First-principles data

Q: What does GGA-PBE give for PtNi7Si8 in Cm?
A: The a-axis length is 11.39 angstrom, the b-axis length is 6.745 angstrom, the c-axis lattice parameter is 5.264 angstrom, the crystal density is 6.819 g/cc, the avg. NN distance rNN is 2.304 angstrom and the lattice angle β of the conventional cell is 90.12 degrees.

Q: What does GGA-PBE give for MoO3 in Pm-3m?
A: The polycrystalline shear modulus in the Voigt-Reuss-Hill approximation is 111.3 GPa, the modulus of elasticity (Hill average) is 283.6 GPa, the elastic stiffness c11 is 531.8 GPa, the elastic stiffness c12 is 47.13 GPa, the elastic stiffness c44 is 62.13 GPa and the Poisson's ratio (Hill) is 0.274.

Task: estimate the r²SCAN result for ordered W0.5Mo0.5S3 in P4/mmm (remark: doubtful: it includes the strain energy of another functional's geometry).
Answer: heat of formation -0.02 eV per atom

Q: What does GGA-PBE give for Ga2NP in P3m1 (-1.5% biaxial strain in the (0001) plane)?
A: The a-axis length is 3.501 angstrom, the c-axis lattice parameter is 5.940 angstrom, the crystal density is 4.856 g/cc, the avg. NN distance rNN is 2.079 angstrom, the shortest center-to-vertex distance in the N coordination polyhedron is 1.976 angstrom and the longest N–neighbour distance in the first coordination sphere is 2.099 angstrom.

Q: What does r²SCAN give for rock-salt TiN in Fm-3m (-3% uniaxial strain along [001])?
A: The lowest optical-branch frequency at the BZ center (negative for an imaginary mode) is 503.2 cm⁻¹.

Task: estimate the PBE+D3(BJ) result for 1T-tin(IV) selenide in P-3m1 (+2% biaxial strain in the (0001) plane).
Answer: strain energy per atom 6.432 meV/atom and average in-plane stress (σxx + σyy)/2 (tensile > 0) 2.001 GPa

Q: What does GGA-PBE give for Hf2ZrNbN4 in P2/m (+1.2% biaxial strain in the (001) plane)?
A: The cell volume per atom is 11.7 A^3/atom.

Q: What does SevenNet-0 (machine-learned potential) give for K3Br2I in P-6m2 (remark: without LO-TO splitting)?
A: The ω_max(Γ) is 134 cm⁻¹.

Q: What does GGA-PBEsol give for ordered Hg0.2Zn0.8Te in I-4?
A: The conduction-band effective mass is 0.06 mₑ.

Task: estimate the MACE-MPA-0 (machine-learned potential) result for BiPb2TaO6 in Pmm2.
Answer: heat of formation -1.86 eV per atom

Q: What does GGA-PBE give for Nb2S5 in I4/mmm?
A: The a-axis length is 6.492 angstrom, the c-axis lattice parameter is 11.47 angstrom, the crystal density is 2.379 g/cc and the avg. NN distance rNN is 2.333 angstrom.

Q: What does GGA-PBE give for In2GaP3 in Cc?
A: The heat of formation is -0.28 eV per atom.

Task: estimate the SevenNet-0 (machine-learned potential) result for In2ZnGe in Cmcm (remark: doubtful: it relaxed to a cell whose proportions differ from the given one's by over 8%).
Answer: cell volume per atom 23.6 A^3/atom

Q: What does LDA give for Pb3P2As4Cl4 in P3m1 (remark: doubtful: it includes the strain energy of another functional's geometry)?
A: The heat of formation is -0.15 eV per atom.

Q: What does SevenNet-0 (machine-learned potential) give for Sr2LaTaO6 in Pmm2?
A: The lowest optical-branch frequency at the BZ center (negative for an imaginary mode) is -59.00 cm⁻¹.

Q: What does HSE03 give for a free-standing 2D crystal of InSbSeTe2 (on the lattice of BiSbSeTe2)?
A: The calculated energy gap is 0.94 eV.

Q: What does GGA-PBEsol give for Ti2ZrMoS8 in C2/m?
A: The ⟨dNN⟩ (Zr site, 6-fold coordination) is 2.524 angstrom.

Task: estimate the revTPSS result for GaB2Al3Sb6 in P31m.
Answer: calculated energy gap 0.00 eV

Q: What does r2SCAN+rVV10 give for InB3N2P2 in Cm?
A: The DOS within ~0.2 eV of EF is 0.144 states/eV per atom.

Task: estimate the r²SCAN result for ordered CdS0.5Te0.5 in P3m1 (remark: without LO-TO splitting).
Answer: ω_max(Γ) 255 cm⁻¹

Q: What does GGA-PBEsol give for a free-standing 2D crystal of carbon (+1% biaxial strain in its plane)?
A: The WF is 4.39 eV.

Task: estimate the optB86b-vdW result for ZrSiC2 in Cm (at 6 GPa) (remark: doubtful: the gap is so narrow that the bands may be inverted).
Answer: reciprocal of the direction-averaged inverse hole effective mass 1.585 mₑ

Task: estimate the SevenNet-l3i5 (machine-learned potential) result for CaCu5-type LaCo5 in P6/mmm (+2% biaxial strain in the (0001) plane).
Answer: cell volume per atom 14.9 A^3/atom
In the lab, unstrained LaCo5 (P6/mmm) shows a volume of 14.96 Å³/atom (diffraction).

Q: What does rev-vdW-DF2 give for NbW3Te8 in P-6m2?
A: The crystal density is 8.872 g/cc, the avg. NN distance rNN is 2.760 angstrom, the a-axis length is 3.580 angstrom, the c-axis lattice parameter is 28.08 angstrom and the ⟨dNN⟩ (Te site, 3-fold coordination) is 2.760 angstrom.